Formula, Case, Method, Remark, Result, expt.
β-Si3N4(0001) with 6.0 NH2 and 6.0 NH per nm², "band of the scissor of NH2 bonded to Si (2 modes per cell) at the reacting site before the step N-H* + SiMe2(NMe2)2 → N-SiMe2(NMe2)* + HNMe2, 1.5 nm² cell", rev-vdW-DF2, such values missed their lab check in r2SCAN+rVV10, intensity-weighted ⟨ν̃_harm⟩ 1480 cm^-1, -
reaction Ru(dmbd)(CO)3* → Ru(dmbd)(CO)2* + CO* on Al-terminated RuAl(100), "dmbd: 2,3-dimethylbutadiene", harmonic transition-state theory on RPBE//rev-vdW-DF2, "the reactant is unbound in this method, so this means little", log10 of the forward rate coefficient in s⁻¹ at 200 °C 3.9; log10 of the forward rate coefficient in s⁻¹ at 300 °C 5.4; log10 of the forward rate coefficient in s⁻¹ at 400 °C 6.5, -
lone rhodium atom on a free-standing one-layer 1H-TaS2 membrane with one missing S atom in the top face, -, rev-vdW-DF2, the same calculation in r2SCAN+rVV10 missed its lab check, "depth of the deepest binding site below the free-atom energy (positive if bound) 5.52 eV; ETS (through-sheet penetration, free atom = 0) -3.42 eV; lowest-energy-site energy with respect to bulk rhodium 0.59 eV; E_f of the penetration transition state (μ_Rh = bulk Rh) 2.70 eV; energy of the most strongly bound site measured from the adatom state on the pristine sheet -0.86 eV; energy relative to an adatom on the pristine sheet at the transition state for passing through 1.24 eV", -
L21 Cu2TiIn, -, RPBE, -, unit-cell parameter a 6.328 Å, a = 6.222 Å (diffraction)
interstitial hydrogen in amorphous Ga2O3, "EF at CBM, ½H2 as reference state, 180-atom structure no. 4", HSE06 (relaxed in HSE06), a learned potential made the glass; not checked against measurements, "min. E_f over sites (charge state +1) -0.04 eV; formation energy E_f at the most favorable site for charge -1, with the -1 state restricted to the hydride -0.23 eV", -
low quartz (silica), "C–F complex (C(O)–F(i)), charge -1, atom: F with 1 C at 1.46 Å, part of the defect", PBEsol ΔSCF on r2SCAN geometries, "such values missed their lab check, which had only other elements", F 1s core-level shift with respect to F_O in the +1 charge state -6.14 eV, -
O on an inner site of N in free-standing monolayer WSi2N4, -, r2SCAN+rVV10 + spin-orbit coupling, one charge is never the lowest in HSE06 (negative U); such values missed their lab check, (0/1+) level relative to the valence band maximum 1.52 eV; (0/1+) level's depth below the conduction band minimum 0.71 eV; ε(+1/0) vs. vacuum -3.70 eV; (1−/0) level relative to the valence band maximum 1.63 eV; (1−/0) level's depth below the conduction band minimum 0.60 eV; ε(0/-1) vs. vacuum -3.58 eV, -
HfO2:Gd (6.25 cat%) in the monoclinic P21/c phase with compensating V_O on 1.56% of sites, "lattice-matched to the polar phase's (111) plane under -2% biaxial strain, own minimum-energy orientation, cation disorder from a single Hf30Gd2O63 SQS", r2SCAN+rVV10, not checked against measurements; the monoclinic phase is strongly distorted, "mean static dielectric constant at fixed strain 21.7; static out-of-plane κ at fixed strain, long axis ≈55° and twofold axis ≈55° from the film normal, normal within its acute angle 22.5; direction-averaged optical permittivity 4.55; smallest principal value of εr^S (static) 16.5; intermediate principal static dielectric constant (strain-clamped) 21.1; ε_max^S (static, largest principal value) 27.4", -
the aqueous cleavage of the W-O bond of WO2(OH)-OWO2OH (a cluster model of WO3) by OH⁻, "6 further explicit waters, etchant at 1 mol/L, hydrolysis", ωB97M-V/C-PCM//B3LYP-D4, "this method missed its lab check; the change with temperature is unreliable; the metal has fewer neighbors than in many solids, so may react far more easily than its film; the metal may hold too few waters; ωB97M-V's barriers on metals are below measured ones; forms with a further bridge, which can be much lower, were left out", decadic logarithm of the Eyring–Polanyi rate per bond in s⁻¹ at 80 °C with etchant at 1 mol dm⁻³ 10.7, -
OH⁻-induced rupture of the Ge–H bond of GeH3-H in aqueous media, "3 additional explicit water molecules, 1 M etchant, associative mechanism", DLPNO-CCSD(T)/CBS//B3LYP-D4 plus ωB97M-V/SMD solvation, this method missed its lab check, "ΔG of the reactant complex vs. separated reactants (25 °C) 29.9 kJ mol⁻¹; ΔG(INT1, adduct) at 25 °C relative to separated reactants 113.3 kJ mol⁻¹; relative Gibbs energy ΔG of INT2 (bond cleaved, incoming group bound to the central atom, 25 °C, separated reactants as zero) 117.2 kJ mol⁻¹; Gibbs free energy of TS3 (H transfer) relative to the separated reactants at 25 °C 118.6 kJ mol⁻¹; G_rel of the product complex (25 °C, reference: infinitely separated reactants) 14.7 kJ mol⁻¹", -
monoclinic hafnium oxide, "C interstitial (C(i)), total magnetic moment 1 μB for q = -3 and 0 μB for q = -4, metastable configuration at q = -4", DD-r2SCAN, one charge is never the lowest (negative U); the same atoms are lower as another defect; such values missed their lab check, "reorganisation energy λ for q = -3, starting at the q = -4 equilibrium geometry 1.63 eV; Huang–Rhys factor S for relaxation in charge state -3 from the geometry of charge state -4 82; effective phonon energy at charge -3, -3/-4 configuration coordinate 17 meV; reorganisation energy λ for q = -4, starting at the q = -3 equilibrium geometry 1.32 eV; Huang–Rhys factor S for relaxation in charge state -4 from the geometry of charge state -3 71; effective phonon energy at charge -4, -3/-4 configuration coordinate 15 meV", -
F at the Σ7 [0001] symmetric tilt grain boundary with (21-30) boundary plane in hcp Ru, "replacing Ru, 3.28 solute atoms per nm²", DFT (r2SCAN), the solute changed the boundary's structure, shortest F–Ru interatomic distance 2.04 Å; F solute Bader net charge -0.72 e; expansion normal to the boundary relative to the clean boundary -0.27 Å, -
amorphous In2O3, "O atom (bonded to 3 In; 3.91 Å from the defect) at interstitial H (charge -1; as H on metal; nearest metals In at 1.8 Å, In at 1.9 Å, In at 3.2 Å, In at 3.3 Å and In at 3.4 Å)", DFT (r2SCAN), such values missed their lab check; a learned potential made the glass; usually not the lowest form at this charge; includes a lasting rearrangement of the glass, ¹⁷O QCC (C_Q) 3.92 MHz; EFG tensor asymmetry 0.17, -
gaseous Bi(vinyl), name: vinylbismuth, ωB97M-V without VV10//ωB97X-D3(BJ), not checked against measurements, mean static electronic polarizability ⟨α⟩ 11.4 Å^3, -
gaseous SnHI3⁺, "doublet, cation of: hydridotriiodotin", ωB97X-D3(BJ), -, r(Sn-H) 1.680 Å; shortest central atom–ligand distance d(Sn–I) 2.562 Å; longest Sn(center)–I(ligand) distance 2.680 Å; minimum H-Sn-I angle 112 degrees; widest H–Sn–I angle 122 degrees; minimum I-Sn-I angle 74 degrees, -
(100) facet of HfF4, "reaction Hf(NMe2)2* + F* + HNMe2(g) → Hf(NMe2)3* + HF(g) at a top Hf atom (originally bonded to 6 F), cell area 1.52 nm²", rev-vdW-DF2//r2SCAN+rVV10, not checked against measurements; a state may be metastable, reaction energy of the ligand's uptake 2.05 eV, -
a-Al2O3 with a surface OH coverage of 7.2 per nm², "reaction Mo(CO)6 → Mo(CO)5* + CO at a full inhibitor layer of ethanol (bound by EtOH + OH* → C2H5O* + H2O; 5.4 per nm²), 1.11 nm² surface unit cell, gas-phase pressure of 10 Pa", transition-state theory on optB88-vdW//r2SCAN+rVV10, "not checked against measurements; a higher saddle may lie on the way; a surface atom is drawn up, over an unknown barrier; an unconfirmed saddle; one patch of a glass that a learned potential made; the slab has a lower form; with estimated vibrations", "base-10 logarithm of the per-site net rate in s⁻¹ at 150 °C, assuming no competing reactions -25.7; base-10 logarithm of the per-site net rate in s⁻¹ at 250 °C, assuming no competing reactions -20.9; base-10 logarithm of the per-site net rate in s⁻¹ at 350 °C, assuming no competing reactions -17.5", -
AlCl3 on C(100)-(2×1):H with one H per dimer carbon, "adsorbed as the whole molecule, 0.99 per square nanometre", ωB97M-V//r2SCAN+rVV10, "not checked against measurements; counts from the monomer, though the vapour can be largely dimers", Ead (negative values indicate attraction to the surface) -0.53 eV, -
amorphous 1:1:2 indium-gallium-zinc oxide, "In atom (bonded to 5 O; 3.62 Å from the defect) at interstitial H (charge +1; as a hydroxyl; nearest metals Zn at 2.3 Å, Ga at 2.4 Å, Ga at 2.7 Å, Zn at 2.9 Å and Zn at 3.1 Å)", DFT (r2SCAN), "such values missed their lab check, which had only other elements; a learned potential made the glass; includes a lasting rearrangement of the glass; the sign means little, as η is near 1", ¹¹⁵In NQCC (C_Q) 273 MHz; EFG tensor asymmetry 0.90, -
amorphous In-Ga-Zn oxide (In:Ga:Zn = 4:2:3), "Zn atom (bonded to 4 O at 1.86 to 2.12 Å), defect-free, quenched sample 4", LAK on r2SCAN geometries, such values missed their lab check; a learned potential made the glass, ⁶⁷Zn C_Q -30.2 MHz, -
H-elimination step cyclo[CH2CH2CH2CH2CH]* → cyclo[CH2CH2CH2CHCH]* + H* on a NiSi(111) slab with Ni/Si termination, -, optB88-vdW//rev-vdW-DF2, not checked against measurements, ΔE_rxn (species adsorbed separately) -0.23 eV, -
Ta(NH2)(HF)F adsorbed on N-terminated ε-TaN(10-11), -, RPBE//rev-vdW-DF2, the same calculation in rev-vdW-DF2 missed its lab check, "E_form using solid Ta and HF, NH3 and H2 gases as references -2.67 eV", -
surface reaction CH3CHCH2(ads) + O(ads) → CH2CHCH2(ads) + OH(ads) on Cu(111), -, harmonic transition-state theory on optB88-vdW//rev-vdW-DF2, the same calculation in rev-vdW-DF2 missed its lab check on barriers, "log₁₀(k_−1/s⁻¹), reverse step, per site with θ = 1 for each reacting adsorbate, T = 300 °C 7.8", -
a-InGaZnO4 at a low density of 5.24 g/cm³, "O atom (bonded to 1 In, 1 Ga and 1 Zn; 2.63 Å from the defect) at an O vacancy holding two H (charge +2; as one H on metal and a hydroxyl; the missing O was bonded to 2 In and 2 Zn; nearest metals In at 2.0 Å, In at 2.2 Å, Zn at 2.2 Å, Zn at 2.3 Å and Ga at 3.4 Å)", HSE06 on r2SCAN geometries, "such values missed their lab check; a learned potential made the glass; the sign means little, as η is near 1", ¹⁷O QCC (C_Q) 2.79 MHz, -